DFT results

Formula, Symmetry, System, Theory, Remark, Result, measured
HfS4Zr, "C2/m, monoclinic", "free-standing 2D crystal, 2 layers", DFT-LDA, -, cleavage energy 0.3 J/m2, -
B3AlP2As2, Cm, "(010) surface, 5.1 Å film", DFT-LDA, -, work function 5.3 eV, -
Bi2S3, "R-3m, rhombohedral", "free-standing 2D crystal, 2 layers", HSE06@PBE, -, calculated smallest direct gap 1.422 eV, Bi2S3 (Pnma): smallest direct gap 1.7 eV (electrodeposited film)
Bi2Te2Se, R-3m, "sheet, 3 layers", PBE+D3(BJ), -, calculated band gap 0.4 eV, "bulk Bi2Te2Se (kawazulite, rhombohedral tetradymite-type, R-3m): band gap 0.3 eV (single crystal, 295 K, infrared reflectance with Kramers-Kronig analysis)"
BiITe, "P3m1, trigonal", "free-standing 2D crystal, 1 layer", r2SCAN+rVV10, doubtful, electron affinity 4.0 eV, -
CdGeMgO6Sn, "R3, rhombohedral", -, DFT (PBEsol), -, energy of formation -1.8 eV/atom, -
BiIr2NbS8, -, "neutral vacancy on the sulfur sublattice (site 5 of 8) in a sheet, 36-atom cell", DFT (PBEsol), doubtful, ionization energy 5.7 eV, -
MgO3Zn2, "Cm, monoclinic", "substitutional lanthanum impurity at the magnesium site (site 1 of 2), 1 in 6", DFT (PBE), doubtful: it includes the strain energy of another functional's geometry, substitution energy -0.1 eV, -
As2MoP2W, "P1, triclinic", -, DFT (PBEsol), -, density of states within about 0.4 eV of the Fermi level 0.219 states/eV per atom, -
ilmenite-type GeMnO3, -, "substitutional boron impurity at the germanium site, 1 in 8", r2SCAN meta-GGA, doubtful, net spin moment of the cell 0.004 μB; largest spin moment on one atom 4.487 μB, -
AlGaSb2, "Cm, monoclinic", -, PBE+D3(BJ), -, hole mass (harmonic mean over directions) 0.103 m_e, -
As2Te3, "C2/m, monoclinic", "neutral vacancy on the tellurium sublattice (site 2 of 3), 30-atom cell", PBE+D3(BJ), -, mean outward shift of the defect site's first shell of neighbours 0.155 Å; largest shift of a host atom 0.660 Å, -
InNbO4, P2/c, "(001) surface, 10.4 Å film", HSE06@PBE, -, calculated smallest direct gap 4.314 eV, -
K2Ag2SeTe, P4mm, "neutral Ag interstitial, 24-atom cell, from the pure elements", PET-MAD-S 1.6 (machine-learned potential), -, defect formation energy 1.1 eV, -
wurtzite BrLi, -, "substitutional sodium impurity at the lithium site, 1 in 18", PET-OMAD-S (machine-learned potential), -, substitution energy 0.2 eV, -
spinel O4SnZn2, -, "neutral antisite zinc on the tin sublattice, 28-atom cell", DFT (PBE), doubtful, net spin moment of the cell 0.243 μB; largest spin moment on one atom 0.025 μB, -
chalcopyrite MgSiAs2, I-42d, "P substituting for As, 1 in 16", PET-OMAD-S+D3(BJ) (machine-learned potential), -, substitution energy -0.3 eV, -
PbSeSnTe(11-20) slab, "R3m, rhombohedral", 8.8 Å film, r2SCAN meta-GGA, -, electron affinity 3.8 eV, -
AgAs2CuMg2(001) slab, "P-4m2, tetragonal", 13.3 Å film, vdW-DF2, -, work function 3.5 eV, -
BrClLi2(110) slab, "P4/mmm, tetragonal", 16.0 Å film, MACE-MPA-0 (machine-learned potential), -, surface energy 0.1 J/m2, -
C3Ge2PbSi3Sn3, "Cm, monoclinic", -, DFT (PBEsol), -, density of states within about 0.4 eV of the Fermi level 0.240 states/eV per atom, -
Al2AsGa2P3(010) slab, "Cm, monoclinic", 9.8 Å film, DFT (PBE), -, surface energy 0.7 J/m2, -
AlAsInSb(11-20) slab, "R3m, rhombohedral", 8.7 Å film, DFT (PBE), -, surface energy 0.3 J/m2, -
S5Se3W4, "P3m1, trigonal", -, PBE+D3(BJ), -, lattice constant a 3.198 Å; lattice constant c 24.75 Å, -
BiSbTe3, "P2/m, monoclinic", "free-standing 2D crystal, 1 layer", vdW-DF-cx, -, ionization energy 5.2 eV, -
CdHgS4Zn2(11-20) slab, "P3m1, trigonal", 9.8 Å film, PET-OMAD-S (machine-learned potential), -, surface energy 0.3 J/m2, -
AlIn4P5, "R3m, rhombohedral", -, PET-OMat-S (machine-learned potential), -, shear modulus (Hill average) 33.45 GPa; Young's modulus (Hill average) 85.08 GPa; elastic constant C11 112.3 GPa; elastic constant C12 40.09 GPa; elastic constant C13 32.34 GPa; elastic constant C33 125.0 GPa, -
A15 GeNb3, -, -, DFT (PBE), -, volume 17 Å³/atom, volume 17.25 Å³/atom (diffraction)
GeSi2Sn(010) slab, "Cm, monoclinic", 5.1 Å film, PET-OMat-S (machine-learned potential), -, surface energy 0.3 J/m2, -
AlIn3As2Sb2, Fmm2, -, DFT-LDA, -, volume 29 Å³/atom, -
YScTa2O8, P2, "neutral Sc-on-Ta antisite (site 2 of 2), 24-atom cell", r2SCAN meta-GGA, -, net spin moment of the cell 2 μB; largest spin moment on one atom 0.532 μB, -
Ge3La3Sc, "P-6m2, hexagonal", "substitutional zirconium impurity at the scandium site, 1 in 4", PET-OMat-S (machine-learned potential), -, substitution energy 0.6 eV, -